PtSiS (P213), neutral Pt vacancy, 24-atom cell, from the pure elements / GGA-PBEsol (remark: doubtful: it includes the strain energy of another functional's geometry) / formation enthalpy 4.63 eV
PtNiGeSi (P21), (100) surface, 4.9 Å film / r2SCAN meta-GGA / D(E) averaged from about 0.2 eV below to about 0.2 eV above EF 0.349 states/eV per atom
Mg6SiSn2 (Immm) / PET-OMat-S (machine-learned potential) / ΔEf -0.16 eV/atom
GeSiO4 (100) (Pmn21), 8.4 Å film / HSE06@PBE / calculated lowest direct bandgap 2.978 eV
Pt3Cd (Pm-3m) / r2SCAN meta-GGA / D(E) averaged from about 0.4 eV below to about 0.4 eV above EF 0.780 states/eV per atom
IrCoAl2 (110) (P4/mmm), 4.1 Å film / GGA-PBEsol / work function 4.87 eV
Bi3SbS2TeSe3 (Cm), 2D sheet, 2 layers / r2SCAN+D4 / calculated lowest direct bandgap 0.546 eV
W2MoGe6 (C222) / PW91 / calculated Eg 0.00 eV
MoSiC2 (P63mc) / PET-OMAD-S (machine-learned potential) / average volume per atom 11.4 Å^3/atom
cubic double perovskite Cs2AgInBr6 / PET-OMat-S+D3(BJ) (machine-learned potential) / average volume per atom 33.6 Å^3/atom
ZrWC (P3m1) / r2SCAN meta-GGA (remark: doubtful: it includes the strain energy of another functional's geometry) / ΔEf -0.42 eV/atom
Ti4C3N (Pm-3m), neutral N vacancy (V_N), 32-atom cell / GGA-PBEsol / mean radial displacement of the defect's first coordination shell (positive outward) 0.098 Å / maximum atomic displacement in the host lattice 0.098 Å
Hg3In (100) (Pmmn), 8.5 Å film / GGA-PBE / nearest-neighbor distance averaged over all atoms 3.310 Å / extent of the slab's atomic coordinates along the surface normal 6.376 Å / minimum distance between any two atoms 3.276 Å
Th2Ga (I4/mcm) / r2SCAN meta-GGA / average volume per atom 27.7 Å^3/atom [measured: volume = 27.75 Å³/atom (diffraction)]
In3P2Sb (C222) / SCAN (remark: doubtful: it includes the strain energy of another functional's geometry) / ΔEf -0.25 eV/atom
anticotunnite Na2S (001), 16.6 Å film / HSE06@PBE / ionization potential (IP) 4.68 eV
CoFe, (110) film, about 12 Å thick, with Ru for the outermost Fe / GGA-PBE / work function 4.87 eV
zinc-blende InSb (F-43m), (110) surface, 14.1 Å film / HSEsol / ionization potential (IP) 4.97 eV [measured: ionisation energy = 4.77 eV (single crystal, (110) face, 300 K, p-type, 5e14 cm-3, photoelectric emission)]
Rb3Mn2Cl7 (I4/mmm), O dopant on a Cl site (O_Cl) (site 3 of 3), 14.3% O / GGA-PBE (remark: doubtful) / maximum local spin moment 3.433 Bohr magnetons
FeSi-type RuSi (P213), Fe substituting for Ru, 1 in 32 / GGA-PBE / lattice constant a 4.728 Å / ⟨d⟩ from the doped site to its 13 NNs 2.668 Å / change in cell volume per atom -0.492 %
LiFeP (P4/nmm), Mo dopant on a Fe site (Mo_Fe), 1 in 8 / GGA-PBEsol (remark: doubtful) / ΔE_sub 1.21 eV
Bi6Se2STe6, 2D sheet / revPBE+D3(BJ) (remark: doubtful: it includes the strain energy of another functional's geometry) / enthalpy of mixing from the two-dimensional end members Bi2SeTe2 and Bi2STe2 of the same structure type 2.282 meV atom⁻¹
Se7S (Cm) / rev-vdW-DF2 / average volume per atom 23.7 Å^3/atom
TiCo2Al (110) (P4/mmm), 8.3 Å film / GGA-PBEsol / D(E) averaged from about 0.2 eV below to about 0.2 eV above EF 0.458 states/eV per atom